DFT results

1. KBC4N4 (space group I41/a): r²SCAN volume 17 Å^3/atom
2. YRu₄P₁₂ (space group Im3̄): r²SCAN volume 15 Å^3/atom
3. NaAgNb₂O₆ (space group Pmc2₁): r²SCAN volume 12 Å^3/atom
4. YCo₃Ge₂ (space group P6/mmm): r²SCAN volume 14 Å^3/atom
5. BeWN2 (space group R3m): r2SCAN+rVV10 volume 9 Å^3/atom
6. marcasite FeTe2 (space group Pnnm): r2SCAN+rVV10 volume 21 Å^3/atom [expt.: volume = 21.44 Å³/atom (diffraction)]
7. LaNi₂Pt₃ (space group P6/mmm): r²SCAN volume 17 Å^3/atom
8. SiOSe (space group Cmc21): r2SCAN+rVV10 volume 20 Å^3/atom
9. LaRh₂Ga₂ (space group P4/nmm): r2SCAN+rVV10 volume 19 Å^3/atom
10. Sn₃S₄ (space group R3̄m): r2SCAN+rVV10 volume 26 Å^3/atom
11. tetragonal perovskite RbTaO3 (space group P4mm): r²SCAN volume 13 Å^3/atom [expt.: RbTaO3 (C2/m): volume = 16.53 Å³/atom (diffraction)]
12. tin(II) iodide (SnI₂) (space group Cmc2₁): optB86b-vdW volume 41 Å^3/atom
13. ThZrCl₈ (space group C2): r2SCAN+rVV10 volume 27 Å^3/atom
14. CeIrGa₂ (space group Cmcm): r²SCAN volume 19 Å^3/atom
15. BaZn2P2 (space group I4/mmm): r2SCAN+rVV10 volume 21 Å^3/atom [expt.: volume = 21.37 Å³/atom (diffraction)]
16. Fe2CoRh (space group Fm-3m): GGA-PBE volume 13 Å^3/atom